Computed values

compound & symmetry & case & theory & remark & calculated band gap [eV] & experiment \\
\hline
V2O5 & P4/nmm & - & HSE & - & 2.58 & V2O5 (orthorhombic layered (Pmmn)): optical gap 2.3 eV (single crystal, 300 K, transmission EELS) \\
S$_{32}$V$_{17}$ & C2/m & - & GGA-PBEsol & - & 0.00 & - \\
H$_3$NNaO$_3$P & R$\bar{3}$ & - & HSE & - & 6.57 & - \\
Co$_2$P & P4/nmm & - & r²SCAN & - & 0.00 & - \\
LiSbSr & Pnma & - & an optimally tuned hybrid with spin-orbit coupling & - & 1.28 & - \\
HgHo$_4$S$_2$ & Cmcm & - & HSE & 4f levels left out & 0.00 & - \\
O$_{12}$Tl$_4$Zr$_3$ & P$\bar{1}$ & - & HSE & - & 2.63 & - \\
O$_{20}$P$_3$V$_5$ & P4/n & - & r²SCAN & - & 1.51 & - \\
As$_2$MoSe & P$\bar{1}$ & - & r²SCAN & - & 0.00 & - \\
AgTe & Pmmn & - & rev-vdW-DF2 & - & 0.00 & AgTe (orthorhombic, Pnma): band gap 0.73 eV \\
beta-O$_2$Te & - & - & HSE & - & 3.33 & optical gap 3.7 eV (optical absorption) \\
Cr8Se13 & P-1 & - & r²SCAN & - & 0.00 & - \\
Ca$_2$Ge$_3$O$_8$ & R$\bar{3}$c & - & HSE & - & 3.19 & - \\
Ag$_2$GeSe$_4$Sr & I222 & - & HSE06 with spin-orbit coupling & - & 0.73 & - \\
CuLiNd$_3$O$_{28}$S$_4$TaTe$_4$ & P1 & - & r2SCAN+U & 4f levels left out & 1.58 & - \\
Al$_2$MgN$_6$Ta$_2$W & Cmcm & - & r²SCAN & - & 1.04 & - \\
InLi$_3$O$_3$ & R$\bar{3}$ & - & HSE & - & 4.83 & - \\
O$_7$Pm$_2$Ti$_2$ & P2$_1$ & - & r²SCAN & 4f levels left out & 3.40 & - \\
Be3TeSe2 & I-4m2 & - & DD-r2SCANH with spin-orbit coupling & - & 3.11 & - \\
trirutile O$_6$Ta$_2$V & - & - & r2SCANh & - & 1.31 & - \\
In3GaO6 & R-3 & - & HSEsol & - & 3.11 & - \\
Pd2S3 & Pmmn & - & G0W0 with spin-orbit coupling & - & 0.76 & - \\
LaTa3W2MoS12 & P21/m & - & r2SCAN+rVV10 & - & 0.93 & - \\
O$_6$Pb$_2$SbY & P2$_1$/c & - & G0W0 with spin-orbit coupling & - & 3.95 & - \\
Ge$_7$O$_{16}$Pb & P1 & spin-restricted & HSE & - & 4.15 & - \\
Al$_2$GaInO$_6$ & C2/c & - & HSE & - & 3.56 & - \\
B$_4$Cd$_3$O$_9$ & Cmm2 & - & HSE & - & 4.26 & - \\
Ga2GeO5 & Pnma & - & HSE & - & 4.36 & - \\
BaBi4Ti4O15 & P1 & - & HSE & - & 3.83 & BaBi4Ti4O15 (orthorhombic Aurivillius, Cmc21): optical gap 3.2 eV (direct, UV-vis absorption) \\
Si5O(AsO4)6 & P-31c & - & r²SCAN & - & 4.29 & - \\
Mg3SbN & Pm-3m & - & HSE & - & 1.41 & Mg3SbN (Pm-3m): smallest direct gap 1.3 eV (film, 295 K, optical absorption onset) \\
Au$_7$Bi$_6$CoSb$_{10}$ & R$\bar{3}$ & - & r²SCAN & - & 0.00 & - \\